We ran r²SCAN on Hf3ZrN4 (space group Pm-3m) and found that its bulk modulus K is 278 GPa.

We ran r²SCAN on Sc8C3OS4 (space group R-3m) and found that its bulk modulus K is 134 GPa.

We ran r²SCAN on Lu3B5O12 (space group Pmna) and found that its bulk modulus K is 211 GPa.

We ran r²SCAN on Sr2Fe3O8 (space group P-1) and found that its bulk modulus K is 99 GPa.

When Sr3Pd2P3 (space group P-62m) is calculated with r²SCAN, the bulk modulus K is 56 GPa.

When Ag2MgSiSeS3 (space group Cm) is calculated with r²SCAN, the bulk modulus K is 60 GPa.

When IrV3O9 (space group C2/c) is calculated with r²SCAN+U, the bulk modulus K is 47 GPa.

When Lu4In2O9 (space group P-3c1) is calculated with r²SCAN+rVV10, the bulk modulus K is 171 GPa.

We ran r²SCAN on yttrium gallium garnet (Y3Ga5O12) and found that its bulk modulus K is 176 GPa. In the lab, Y3Ga5O12 (Ia-3d) shows a bulk modulus of 175 GPa (garnet, single crystal, from measured elastic constants, Brillouin scattering).

When SrN2 (space group I4/mmm) is calculated with r²SCAN+rVV10, the bulk modulus K is 78 GPa. In the lab, it shows a bulk modulus of 78 GPa (298 K, synchrotron powder XRD in a diamond-anvil cell).

When InHf4N3 (space group P-6m2) is calculated with r²SCAN, the bulk modulus K is 195 GPa.

When Ge3Te4 (space group R-3m) is calculated with r²SCAN+D4, the bulk modulus K is 35 GPa.

When Cd3Te2S (space group Cc) is calculated with r²SCAN, the bulk modulus K is 46 GPa.

When Mn2In2Ge (space group P-3m1) is calculated with r²SCAN, the bulk modulus K is 61 GPa.

We ran r²SCAN on TiTaN2 (space group R-3m) and found that its bulk modulus K is 318 GPa.

We ran r²SCAN on KBa4Bi3O (space group I4/mcm) and found that its bulk modulus K is 25 GPa.